Ni5Au (space group P4/mmm) by PBEsol+SOC => magnetic moment per atom 0.48 Bohr magnetons per atom
MoPt3 (space group Pm-3m) by r2SCAN meta-GGA => magnetic moment per atom 0.52 Bohr magnetons per atom
MnAs2 (space group Pnnm) by DFT-LDA => magnetic moment per atom 0.33 Bohr magnetons per atom
SRO (space group I4/mcm) by DFT-LDA => magnetic moment per atom 0.27 Bohr magnetons per atom; vs experimental value: SrRuO3 (orthorhombic perovskite, Pnma): saturation moment per atom 0.28 μB
GdBr2I (space group Cmcm) by WC => magnetic moment per atom 1.75 Bohr magnetons per atom
ZrVSe4 (space group C2/m) by rVV10 => magnetic moment per atom 0.18 Bohr magnetons per atom
CeZrPd2Sb2 (space group C2/m), [11-20] axis strained by +3%, remaining dimensions unchanged by r2SCAN meta-GGA => magnetic moment per atom 0.00 Bohr magnetons per atom
ZrCuAl (space group Imma) by PBEsol+SOC (remark: doubtful: a missing or small moment may come from starting with too little spin, or none) => magnetic moment per atom 0.00 Bohr magnetons per atom
copper selenite (space group P-1), under an applied pressure of 4 GPa by r2SCAN+D4 (remark: not the ground state) => magnetic moment per atom 0.20 Bohr magnetons per atom; vs experimental value: CuSeO3 (Pnma) at ambient pressure: saturation moment per atom 0.14 μB (powder, magnetometry)
AgMnAlTe3 (space group Cm) by TM (remark: not the ground state) => magnetic moment per atom 0.83 Bohr magnetons per atom
ordered EuGa0.5Al0.5 (space group R3m) by LDA (VWN) => magnetic moment per atom 3.66 Bohr magnetons per atom
NiPt5Fe2 (space group I4/mmm) by WC => magnetic moment per atom 1.12 Bohr magnetons per atom
TaOsFeZn (space group Imm2) by HSE06 hybrid DFT => magnetic moment per atom 0.75 Bohr magnetons per atom
L12 MnPt3 (space group Pm-3m) by HSE06 hybrid DFT => magnetic moment per atom 1.28 Bohr magnetons per atom; vs experimental value: saturation moment per atom 1.03 μB (Cu3Au type, 77 K)
HfAl2Mn3 (space group P4/mmm), sheared by +3.6% between the [100] and [001] axes by PBEsol+SOC => magnetic moment per atom 1.21 Bohr magnetons per atom
Nb2Co (space group I4/mmm) by GGA-PBEsol => magnetic moment per atom 0.14 Bohr magnetons per atom